Simulation summary

Crystal	Space group	Method	Cell volume per atom [A^3/atom]	experiment
tetragonal Cu₈Si	I4/mmm, no. 139	revTPSS	11.3	-
orthorhombic LaInO3	Pnma	r2SCAN	14.1	volume = 13.97 Å³/atom (295 K, diffraction)
monoclinic Sr₂Ag₃In	Cm, no. 8	r²SCAN+rVV10	26.0	-
LiIn(CN2)2	Pbcn	r²SCANh	11.8	-
hexagonal KCuSe	P6₃/mmc, no. 194	r²SCANh	24.1	volume = 24.06 Å³/atom (diffraction)
tetragonal LiCaAu₅	I4̄m2, no. 119	r2SCAN	18.8	-
Ca4S3	R-3m	r²SCAN+rVV10	25.8	-
tetragonal UPdSb₂	P4/nmm, no. 129	r²SCAN+rVV10	23.2	-
triclinic Zr₇Ge(P₂O₇)₈	P1̄, no. 2	PBE0	14.4	-
tetragonal Al₂AsP	P4̄m2, no. 115	r2SCAN	21.7	-
rhombohedral tristrontium aluminate	R3̄c, no. 167	r2SCAN	15.3	-
monoclinic La₁₂BiSb₃O₂₈	C2/m, no. 12	r²SCANh	15.1	-
tetragonal FeGa₂Se₄	P4̄2m, no. 111	r2SCAN	24.2	-
orthorhombic Ca₂LaIr	Pnma, no. 62	r²SCAN+rVV10	30.2	-
tetragonal Hf₄PdCu	P4/mmm, no. 123	r2SCAN	18.9	-
triclinic TeSO₅	P1̄, no. 2	r2SCAN	13.8	-